Calculated properties

With DFT-PBEsol, we obtain for L12 TiAl$_3$ (space group Pm$\bar{3}$m) a volume of 15.4 Å³/atom.

With DFT-PBEsol, we obtain for Bi1 Nb1 O6 Sr2 (space group Pmm2) a volume of 16.7 Å³/atom.

With PET-OMAD-S (machine-learned potential), we obtain for Ge1 N4 Si2 (space group Pm) (+0.5% [100] uniaxial strain) a volume of 11.1 Å³/atom.

With DFT-PBE, we obtain for L21 NbRu$_2$Al a volume of 14.8 Å³/atom. When it is measured, the volume is 14.43 Å³/atom (diffraction).

Calculations on Co2 Ge1 Si1 (space group P2$_1$) (biaxial ε$_∥$ = +1%, (001) plane) with SevenNet-0 (machine-learned potential) yield a volume of 11.8 Å³/atom.

Calculations on Bi1 K1 O6 Ti2 (space group Fm$\bar{3}$m) with DFT-r2SCAN yield a volume of 11.8 Å³/atom.

With SevenNet-0 (machine-learned potential), we obtain for HAlO2 (space group Pmn21) a volume of 7.3 Å³/atom. Experimentally, it has a volume of 7.05 Å³/atom (diffraction).

Calculations on Fe4Co (space group Fmmm) (-1% biaxial strain in the (001) plane) with SevenNet-0 (machine-learned potential) (remark: doubtful: it relaxed to a cell whose proportions differ from the given one's by over 8%) yield a volume of 10.5 Å³/atom.

With PET-OMat-S (machine-learned potential), we obtain for Pd3Zn3Al2 (space group Pmm2) a volume of 14.8 Å³/atom.

Calculations on Na2 O1 (space group Pnma) (+1% [100] uniaxial strain) with PET-OMAD-S (machine-learned potential) yield a volume of 13.3 Å³/atom. When unstrained Na2 O1 (Fm-3m) is measured, the volume is 14.25 Å³/atom (diffraction).

Calculations on Al3 Co3 Ti1 W1 (space group R$\bar{3}$m) with DFT-r2SCAN yield a volume of 13.4 Å³/atom.

Calculations on SnSiC2 (space group P3m1) with DFT-r2SCAN yield a volume of 14.1 Å³/atom.

With PBE+U, we obtain for Sr2TiPbO6 (space group Fm-3m) a volume of 13.9 Å³/atom.

With MACE-MPA-0 (machine-learned potential), we obtain for ZnCdAl4O8 (space group F-43m) a volume of 10.3 Å³/atom.

With SevenNet-0 (machine-learned potential), we obtain for Au3 Ga3 Hf2 (space group Amm2) (remark: doubtful: it relaxed to a cell whose proportions differ from the given one's by over 8%) a volume of 18.0 Å³/atom.

Calculations on Pb3GeSn2 (space group Imm2) with DFT-r2SCAN yield a volume of 36.3 Å³/atom.

Calculations on Bi2 Ge3 Te6 (space group R3m) (biaxial ε$_∥$ = +0.8%, (0001) plane) with rev-vdW-DF2 yield a volume of 30.9 Å³/atom. When unstrained Bi2 Ge3 Te6 (R3m) is measured, the volume is 28.37 Å³/atom (diffraction).

With DFT (LDA), we obtain for Fe4Co3Ni (space group Cmmm) a volume of 10.6 Å³/atom.

Calculations on Ni7 Ru1 (space group Fm$\bar{3}$m) with DFT-PBEsol yield a volume of 10.8 Å³/atom.

With MACE-MPA-0 (machine-learned potential), we obtain for Al3 Ga2 In1 N6 (space group P3m1) a volume of 11.8 Å³/atom.

Calculations on AuAlTi2O6 (space group Pmm2) (at 15 GPa) with DFT-PBEsol yield a volume of 10.3 Å³/atom.

Calculations on As2 Ga1 In3 Sb2 (space group R3m) with vdW-DF-C09 yield a volume of 30.7 Å³/atom.

Calculations on Ba2 Mn1 Mo1 O6 (space group Fm$\bar{3}$m) (at 4.5 GPa) with PET-OMat-S (machine-learned potential) yield a volume of 13.7 Å³/atom. Experimentally, Ba2 Mn1 Mo1 O6 (Fm-3m) at ambient pressure has a volume of 13.69 Å³/atom (diffraction).

With GFN1-xTB (tight binding), we obtain for Al2 Ga1 In2 P5 (space group Cm) (biaxial ε$_∥$ = -3%, (001) plane) a volume of 22.6 Å³/atom.

Calculations on Pb3SnZr2O9 (space group Cmmm) (at 12 GPa) with DFT-r2SCAN yield a volume of 13.3 Å³/atom.

With CHGNet 0.3.0 (machine-learned potential), we obtain for La1 Ni3 (space group R$\bar{3}$m) a volume of 15.4 Å³/atom. Experimentally, it has a volume of 15.56 Å³/atom (diffraction).

With PET-MAD-S 1.6+D3(BJ) (machine-learned potential), we obtain for Ge1 O4 Si1 (space group Cmmm) (biaxial ε$_∥$ = -0.75%, (001) plane) a volume of 8.4 Å³/atom.

With PET-OMat-S (machine-learned potential), we obtain for fluorite TiO$_2$ (at 6 GPa) a volume of 9.2 Å³/atom. Measurements on TiO2 (P42/mnm) at ambient pressure find a volume of 10.40 Å³/atom (diffraction).

Calculations on Co2 Fe2 Lu1 Pb2 (space group Pnnm) with DFT-PBE yield a volume of 18.2 Å³/atom.

Calculations on Ru4Ni4Ge3Si5 (space group Pm) with DFT-r2SCAN yield a volume of 13.2 Å³/atom.

With r2SCAN+D4, we obtain for Cu1 O3 Si1 (space group Pmn2$_1$) (at 1 GPa) a volume of 11.5 Å³/atom. In the lab, Cu1 O3 Si1 (R-3) at ambient pressure shows a volume of 15.50 Å³/atom (diffraction).

Calculations on C1 Si5 Sn2 (space group P$\bar{4}$2m) with DFT-PBEsol yield a volume of 20.0 Å³/atom.